formula & symmetry & case & theory & result & experimental value \\
\hline
Cr$_{2}$CuO$_{7}$ & C2 & - & r2SCAN+U & E$_{form}$ -1.4 eV per atom & - \\
Ac$_{2}$CoNiO$_{6}$ & P4/mmm & - & r2SCAN+U & E$_{form}$ -2.5 eV per atom & - \\
B$_{2}$GdIr$_{2}$ & I4/mmm & - & r2SCAN & modulus of rigidity (G) 110.8 GPa; E 265 GPa & - \\
CsTlO2 & I-42d & - & r2SCAN+rVV10 & net spin moment 0.0 Bohr magnetons per atom & - \\
PbSn2BrF5 & Cm & gap: HSE06 & the Bethe-Salpeter equation (on r2SCAN's bands, from HSE06's gap) & excitation energy of the lowest bright exciton (using the HSE06 band gap) 3.57 eV & - \\
Br$_{6}$Cs$_{2}$Mo & Fm$\bar{3}$m & - & r2SCAN+U & average volume per atom 36 Å3/atom & - \\
Al$_{2}$BrClO$_{2}$ & Pm & - & r2SCAN+rVV10 & E$_{form}$ -2.3 eV per atom & - \\
La$_{2}$Ru & R$\bar{3}$m & - & r2SCAN+rVV10 & E$_{form}$ -0.2 eV per atom & - \\
Ba3ThSe7 & Imm2 & - & r2SCAN & net spin moment 0.0 Bohr magnetons per atom & - \\
Br$_{4}$Cl$_{3}$TeV$_{3}$ & P1 & - & r2SCAN+U+rVV10 & mass per unit volume 4.12 g/cc; decomposition energy ΔE$_{d}$ (compound minus competing phases) 138 meV per atom & - \\
CS3Cl4 & P-1 & - & r2SCAN+D4 & net spin moment 0.0 Bohr magnetons per atom & - \\
CoV2O6 & C2/c & - & r2SCAN+U & average volume per atom 13 Å3/atom & CoV2O6 (C2): volume = 11.12 Å³/atom (diffraction) \\
CaLi$_{2}$ & Fddd & - & r2SCAN & E$_{form}$ 0.0 eV per atom & CaLi2 (P63/mmc): formation enthalpy = -8.099 kJ/mol, or -0.02798 eV/atom (solution calorimetry in liquid Al) \\
Be$_{2}$MnNi$_{2}$ & P4mm & - & r2SCAN & net spin moment 0.0 Bohr magnetons per atom & - \\
Fe5(OH)2F8 & Cm & - & r2SCAN+U & mass per unit volume 4.05 g/cc; decomposition energy ΔE$_{d}$ (compound minus competing phases) 34 meV per atom & - \\
AlLiS$_{2}$ & Pna2$_{1}$ & - & G₀W₀@r2SCAN, before the exciton & computed E$_{g}$ (G0W0, no excitonic correction) 6.30 eV & - \\